Calculated properties

monoclinic TiMo₂Te₆ [C2/m, No. 12] by r2SCAN+rVV10 -> DOS at the Fermi level (SOC included) 0.36 per eV per atom
tetragonal MgHg₂CdS₄ [I-42m, No. 121] by r2SCAN+rVV10 -> K/G 4.05, longitudinal acoustic velocity 3.82 km s⁻¹, transverse elastic wave velocity vt 1.65 km s⁻¹, average sound speed v_avg 1.86 km s⁻¹, Debye temperature TD 190 K, κL,min 0.47 W/mK
tetragonal LaNiPO [P4/nmm, No. 129] by r²SCAN -> calculated band gap 0.00 eV [expt.: band gap 0 eV (a metal, no gap)]
cubic La₆In₂C [Fm-3m, No. 225] by r²SCAN -> logarithmic volume derivative of the magnetic moment 0.74, bulk modulus B 40.4 GPa